## C9H9ClN2O2 (space group P-1, No. 2), +2.4% biaxial strain in the (001) plane, other dimensions held
HSE06+D3(BJ) results
remark: doubtful: the cell isn't fully relaxed
calculated electronic band gap: 3.53 eV

## Ga2TeS (space group P-3m1)
HSE06+D3 results
calculated electronic band gap: 0.73 eV

## Y3TaO7 (yttrium tantalum oxide) (space group Cmcm, No. 63)
r2SCANh results
calculated electronic band gap: 4.86 eV

## CaCdC2O6 (space group R-3), on the lattice of CaMgC2O6
GW (G0W0 from PBEsol) results
calculated electronic band gap: 6.59 eV

## hexagonal C40 titanium disilicide, +2% biaxial strain in the (10-10) plane, other dimensions held
PBEsol results
calculated electronic band gap: 0.00 eV
observed: unstrained TiSi2 (Fddd): band gap = 0 eV (a metal, no gap)

## Pd6NiBi intermetallic (space group P4/mmm, No. 123), -2% uniaxial strain along [001]
HSE06 results
calculated electronic band gap: 0.00 eV

## Ag2CuNTe4 (space group P-42c, No. 112)
OFR2 results
calculated electronic band gap: 0.00 eV

## Ti2PSe2 (space group R-3m, No. 166)
LDA results
calculated electronic band gap: 0.00 eV

## Na2ThSb2 (space group P-3m1)
HSE06 results
calculated electronic band gap: 1.22 eV

## BaNb4O6 (barium niobium oxide) (space group P4/mmm, No. 123)
PBEsol results
calculated electronic band gap: 0.00 eV

## HfZr2CrC4 (space group P-1), P-1 order
HSE03 results
calculated electronic band gap: 0.00 eV

## Hf5Zn4Al intermetallic (space group P4/mmm, No. 123)
LDA results
calculated electronic band gap: 0.00 eV

## Mg6TiO8 (magnesium titanium oxide) (space group Fm-3m, No. 225), +2% uniaxial strain along [001], other dimensions held
HSE06 results
calculated electronic band gap: 5.52 eV

## Pd3In (space group Fm-3m)
HSE06 results
calculated electronic band gap: 0.00 eV

## Y4PdPtN4 (space group Cmmm), on the lattice of La4PdPtN4
HSE06 results
remark: doubtful
calculated electronic band gap: 0.41 eV

## C6H6S6 (space group P21/c, No. 14)
r2SCANh results
calculated electronic band gap: 3.38 eV

## Ge4Si3 (space group R3m)
PBEsol results
calculated electronic band gap: 0.32 eV

## CrPt intermetallic (space group Pmma, No. 51), on the lattice of VPt
HSE06 results
calculated electronic band gap: 0.00 eV

## PbMg2Zn2SeTe4 (space group Cm, No. 8)
HSE06 results
calculated electronic band gap: 1.90 eV

## hafnium sesquioxide (Hf2O3) (space group C2/m, No. 12), +0.75% uniaxial strain along [010]
HSE06 results
calculated electronic band gap: 0.00 eV

## C6H4BCl3N2Se (space group C2/m, No. 12), at 1.5 GPa
r2SCAN+D3(BJ) results
calculated electronic band gap: 1.57 eV

## MnCoP (space group P-62m), on the lattice of MnRhP
PBEsol results
calculated electronic band gap: 0.00 eV

## CS2 (space group P42/mnm), at 1 GPa
HSE06+D3 results
calculated electronic band gap: 3.67 eV

## TiSnSSe3 (space group Cm)
HSE06 results
calculated electronic band gap: 0.00 eV

## Pd5Ag2Cu2Sn3 (space group Imm2)
r2SCAN+rVV10+SOC results
calculated electronic band gap: 0.00 eV

## indium monoselenide (InSe) (space group C2/m, No. 12), -1.5% biaxial strain in the (100) plane
r2SCAN+D3(BJ) results
remark: doubtful: it relaxed to a cell whose proportions differ from the given one's by over 8%
calculated electronic band gap: 1.19 eV
observed: InSe (phase not stated): band gap = 1.27 eV (single crystal, n-type, long-wavelength photoresponse cut-off, photocurrent spectrum cut-off)

## CsCoS2 (cesium cobalt sulfide) (space group Immm, No. 71), -2.25% biaxial strain in the (100) plane, other dimensions held
SOGGA results
calculated electronic band gap: 0.00 eV

## TaWCo3Cu intermetallic (space group R3m, No. 160)
AM05 results
calculated electronic band gap: 0.00 eV

## InB5N3P3 (space group Cm)
HSE06 results
calculated electronic band gap: 0.00 eV

## NaCu7O4 (sodium copper oxide) (space group C2/m, No. 12)
PBEsol0 results
calculated electronic band gap: 3.04 eV

## B6NP5 (space group Pmm2, No. 25), -3% biaxial strain in the (001) plane
HSE06 results
calculated electronic band gap: 1.47 eV

## Fe2NiPtGe8 (space group Immm)
HSE06 results
calculated electronic band gap: 0.00 eV